Calculated properties

We ran DFT (r2SCAN) on the nickel zinc boride Ni₂₀Zn₃B₆ in Fm-3m and found that its ε″ (interband, 3 eV) is 12 and its ε″ (interband, 5 eV) is 6.7. We ran DFT (r2SCAN) on ZrYSbO₆ in P-31c and found that its shear modulus G is 73.0 GPa, its modulus of elasticity in tension is 189 GPa, its Poisson's ratio is 0.29, its density is 5.52 g/cm³, its bulk modulus B is 145 GPa and its elastic anisotropy (universal index) is 0.50. When BaNi2As2 in C2/c is calculated with DFT (r2SCAN), the plasma frequency is 2.80 eV, the RMS Fermi velocity is 2.93 ×10⁵ m/s, the interconnect figure of merit ρλ is 20.0 ×10⁻¹⁶ Ω m², the minimum plasma energy ħω_p is 2.50 eV, the Drude plasma energy (maximum over directions) is 3.28 eV and the best-axis ρλ is 14.1 ×10⁻¹⁶ Ω m². As measured, BaNi2As2 (I4/mmm) has a plasma energy of 4.67 eV (single crystal, in the basal plane, 300 K, reflectance). We ran DFT (r2SCAN) on the Fe-Rh-Pt compound Fe₂RhPt in P4/mmm and found that its relative change in magnetic moment per unit volumetric strain, (dM/M)/(dV/V) is 0.47 and its bulk modulus B is 214 GPa.